Computed values

formula, space group, case, experimental value, method, remark, result
LiNbO3-type ZnTiO3, R3c, -, ZnTiO3 (R-3): band gap = 3.06 eV, optB88-vdW, -, theoretical minimum direct band gap 2.945 eV
ordered Ta₀.₅Nb₀.₅C, "P6̄m2, no. 187", -, -, PET-OMAD-S (machine-learned potential), -, formation energy per atom -0.44 eV per atom
ZnAl2, P-3m1, -, -, PBE, "doubtful: the k-mesh, or the interpolation on it, may be too coarse", mean atomic volume 16.1 A^3/atom
δ-TaN, -, -, -, PW91, -, DOS near EF (about ±0.2 eV) 0.386 states/eV per atom; avg. Fermi velocity vF 9.788 10⁵ m/s
ordered In₀.₅Al₀.₅N, "R3m, no. 160", at 1.5 gigapascals, -, PBEsol, -, wavenumber of the lowest-lying optical phonon at the Brillouin zone centre (negative if imaginary) 138.0 cm⁻¹
γ-Si3N4, Fd-3m, -, -, MACE-MPA-0+D3(BJ) (machine-learned potential), -, energy relative to the P31c phase 80.69 meV per atom
TiW₄, "C2/m, no. 12", -, -, WC, -, theoretical Eg 0.00 eV
ordered In₀.₅Ga₀.₅Se, "P4/mmm, no. 123", -, -, PBEsol, -, wavenumber of the lowest-lying optical phonon at the Brillouin zone centre (negative if imaginary) 45.64 cm⁻¹
CoMg5O6, P3m1, -, -, CHGNet 0.3.0 (machine-learned potential), -, elastic tensor component C44 35.95 GPa; VRH Poisson's ratio 0.356; polycrystalline longitudinal elastic wave velocity vl 6.770 km s⁻¹; shear sound speed (polycrystalline) 3.201 km s⁻¹; Debye temperature ΘD from the average sound velocity 464.5 K
ordered Mg₀.₅Cd₀.₅Ag, "Fm3̄m, no. 225", -, volume = 18.29 Å³/atom (diffraction), MACE-MPA-0 (machine-learned potential), -, mean atomic volume 18.9 A^3/atom
cubic PbZrO₃, -, -, -, SCAN, -, theoretical Eg 2.60 eV
Pb2FeSe2Te, P3m1, -, -, vdW-DF-cx, -, formation energy per atom -0.20 eV per atom
antiperovskite Ca₃SnO, "Pm3̄m, no. 221", +0.75% [001] uniaxial strain, -, PBE, -, ρ_calc 3.699 g/cm3; mean nearest-neighbour (NN) spacing 2.625 Å; minimum first-shell coordination distance d_min of O 2.420 Å; longest O–X distance (X = first-shell neighbor) 2.442 Å; average lateral strain -0.175 %
VReSe₂S₂, -, "atomically thin sheet, uniaxial strain of +1% in the sheet plane, transverse to the shortest primitive vector", -, PET-OMAD-S+D3(BJ) (machine-learned potential), -, "elastic strain energy 1.014 meV per atom; σ2D (uniaxial, tensile positive) 1.083 N/m"
ZrSi₃C₄, "R3m, no. 160", -, -, GFN1-xTB (tight binding), doubtful, hole conductivity effective mass (directional harmonic mean) 1.415 m0
YLuO₃, "P3m1, no. 156", -, -, PBEsol, -, Debye temperature ΘD from the average sound velocity 356.9 K
MnFe₂Co₂, "Fmmm, no. 69", "biaxial ε∥ = +2.25%, (001) plane", -, MACE-MPA-0 (machine-learned potential), doubtful: it relaxed to a cell whose proportions differ from the given one's by over 8%, mean atomic volume 11.7 A^3/atom
RuZr₂NbN₄, "Cmmm, no. 65", -, -, PBE, -, DOS near EF (about ±0.2 eV) 0.721 states/eV per atom
TaMoN₂, "R3̄m, no. 166", -, -, PBE, -, theoretical Eg 0.00 eV
ordered Ge₀.₆₂₅Si₀.₃₇₅, "P3m1, no. 156", -3.6% [0001] uniaxial strain, -, GFN1-xTB (tight binding), -, wavenumber of the lowest-lying optical phonon at the Brillouin zone centre (negative if imaginary) 42.34 cm⁻¹
TiNbRu2, Pmma, +2% biaxial strain in the (001) plane, -, PBE, -, lattice constant a 4.511 Å; lattice parameter b 3.141 Å; c lattice constant 8.793 Å; ρ_calc 9.140 g/cm3; mean nearest-neighbour (NN) spacing 2.657 Å; minimum first-shell coordination distance d_min of Ru 2.620 Å
fluorite-type CoSi2, Fm-3m, -, -, AM05, -, DOS near EF (about ±0.2 eV) 0.350 states/eV per atom; avg. Fermi velocity vF 7.394 10⁵ m/s
ordered Ta₀.₂₅Nb₀.₇₅N, "Imm2, no. 44", "biaxial ε∥ = -2.4%, (001) plane", -, PBEsol, -, longest Nb–X distance (X = first-shell neighbor) 2.194 Å; out-of-plane strain normal to (001) 1.596 %
alpha-Ge₃N₄, -, +2.4% [0001] uniaxial strain, -, HSE06@PBE, -, theoretical Eg 3.67 eV
KMnCO₃F, "P6̄m2, no. 187", -, -, LDA, not the ground state, formation energy per atom -1.89 eV per atom
WZ InP, -, "biaxial ε∥ = +2%, (0001) plane", "unstrained InP (zinc blende (B3), F-43m): highest zone-centre phonon = 306.9 cm⁻¹ (confocal micro-Raman)", PET-OMAD-S+D3(BJ) (machine-learned potential), without LO-TO splitting, highest phonon wavenumber at q = 0 (without LO–TO splitting) 333 cm⁻¹
Ag₆CrO₅, "Cmcm, no. 63", -, -, r²SCAN, -, net spin moment 0.15 μB/atom
BaSrW2O6, P4/mmm, -, -, PBEsol, -, mean atomic volume 12.8 A^3/atom
Tl₂ZnHfS₄, "C2/m, no. 12", -, -, HSE06, -, theoretical Eg 1.69 eV
In2PAs, P-4m2, -2% uniaxial strain along [001], -, SevenNet-l3i5+D3(BJ) (machine-learned potential), -, elastic strain energy 2.032 meV per atom; stress along the uniaxial loading direction (positive for tension) -1.188 GPa
SiC7, P-43m, "+2.4% biaxial strain in the (001) plane, other dimensions held", -, PBEsol, without LO-TO splitting, highest phonon wavenumber at q = 0 (without LO–TO splitting) 1173 cm⁻¹
BN, -, "atomically thin sheet, biaxially strained in plane by +1%", -, PET-OMat-S (machine-learned potential), -, elastic strain energy 5.778 meV per atom; average in-plane stress (tensile positive) 3.301 N/m